DFT results

Within DFT (r2SCAN), Pd8InB(11-20) in P-31m is found to have a surface energy of 1.61 J/m².
lead-tin yellow type I (Pb2SnO4) in P4_2/mbc was studied in DFT (r2SCAN), where its density equals 8.06 g/cm³, its energy above competing phases equals -24 meV/atom and its cohesive energy equals 4.43 eV/atom.
Sr7HgTe7 in P4/nmm was studied in DFT (r2SCAN), where its theoretical least direct gap equals 1.70 eV.
K5LaBi4Te10 in I4_1/a was studied in r²SCAN+rVV10, where its magnetic moment equals 0.00 μB per atom.
Within DFT (r2SCAN), IrBe3 in P6_3/mmc is found to have a magnetic moment of 0.00 μB per atom.
K7BaPdTa7O24 in R3m was studied in r²SCANh, where its theoretical band gap with spin-orbit coupling equals 2.05 eV, its density equals 7.12 g/cm³ and its energy above competing phases equals 18 meV/atom.
LuCuS2 in P6_3mc was studied in DFT (r2SCAN), where its theoretical least direct gap equals 2.28 eV.
Zn2ScSbO6(01-12) in R3 was studied in DFT (r2SCAN) (remark: may be polar), where its surface energy equals 1.52 J/m².
KBaScPoO6 in F-43m was studied in DFT (r2SCAN), where its density equals 6.15 g/cm³, its energy above competing phases equals -55 meV/atom and its cohesive energy equals 4.89 eV/atom.
Li3Ta5V3Fe3Co5Si8 in R3m was studied in TASK, where its theoretical excess of the least direct gap over the band gap in TASK equals 0.00 eV.
Sc4ZrN4 in I4/m was studied in DFT (r2SCAN), where its shear modulus equals 125 GPa and its Young's modulus equals 303 GPa.
When V2O5 (Pmmn) is measured, the smallest direct gap is 2.3 eV (powder, diffuse reflectance). When V2O5 (orthorhombic, Pmmn) is measured, the density is 3.35 g/cm³ (theoretical density). V2O5 (vanadia) in C2 was studied in hybrid DFT (HSE06), where its theoretical least direct gap equals 2.80 eV, its density equals 2.44 g/cm³ and its energy above competing phases equals -39 meV/atom.
InZr4N5 in R-3m was studied in DFT (r2SCAN), where its shear modulus equals 90 GPa and its Young's modulus equals 223 GPa.
Within DFT (r2SCAN), Sr4InO5(130) in I4 (remark: on (130), nearest to O and Sr) is found to have a barrier to splitting adsorbed H2 in r2SCAN of 0.08 eV and a transition-state energy for splitting H2 in r2SCAN of -0.02 eV.
Within DFT (r2SCAN), Mn5Bi in P4/nmm (remark: the magnetic order is undecided) is found to have a magnetic moment of 0.00 μB per atom.
Within DFT (r2SCAN), Ca4Cu3Ga(101) in Pm is found to have a surface energy of 0.72 J/m².
Within r²SCAN+rVV10, Al2AsP in Pna2_1 is found to have a formation energy of -0.66 eV per atom.
YScMg6 in P-43m was studied in DFT (r2SCAN), where its formation energy equals 0.01 eV per atom.
Fe15O16 in P-1 was studied in r²SCAN+U+rVV10, where its magnetic moment equals 0.00 μB per atom.
Within DFT (r2SCAN), Sc2(NH2)F5 in C2 is found to have a density of 2.71 g/cm³, an energy above competing phases of 2 meV/atom and a cohesive energy of 5.27 eV/atom.
PbGd12In3O24 in R-3 was studied in DFT (r2SCAN), where its volume equals 15.3 Å³ per atom.
LaMgBePN4 in P3_1 was studied in DFT (r2SCAN), where its shear modulus equals 101 GPa and its Young's modulus equals 252 GPa.
Y3NbO7 in P1 was studied in DFT (r2SCAN), where its magnetic moment equals 0.00 μB per atom.
CsHf3B9 in P-3m1 was studied in DFT (r2SCAN), where its surface energy of the lowest termination of the easiest face equals 0.02 J/m² and its work function of the lowest termination of the easiest face equals 1.38 eV.
BiTaO4 (bismuth tantalate) in Pbcn was studied in DFT (r2SCAN), where its formation energy equals -2.40 eV per atom.
Within DFT (r2SCAN), HfZrI8 in P-1 is found to have a shear modulus of 4 GPa and a Young's modulus of 11 GPa.
MnWSb7(BF4)7F36(010) in Cmm2 was studied in r²SCAN+rVV10, where its ionization energy equals 7.46 eV.
Within DFT (r2SCAN), LaYPd6 in P4/mmm is found to have a bulk modulus of 128 GPa.
Cd3Sn2TeI6Br2 in P-3m1 was studied in r²SCAN+rVV10, where its formation energy equals -0.66 eV per atom.
V3B4(112) in Immm was studied in DFT (r2SCAN), where its work function equals 4.72 eV.
Measurements on Mn3Ge (hexagonal kagome, antiferromagnetic, P63/mmc) find a bulk modulus of 65.9 GPa (single crystal, 300 K, resonant ultrasound spectroscopy). Within DFT (r2SCAN), L12 Mn3Ge in Pm-3m is found to have a bulk modulus of 84 GPa.
WPd12 in Im-3 was studied in DFT (r2SCAN), where its density equals 12.03 g/cm³, its energy above competing phases equals 69 meV/atom, its cohesive energy equals 4.40 eV/atom and its states at Fermi level equals 0.76 per eV per atom.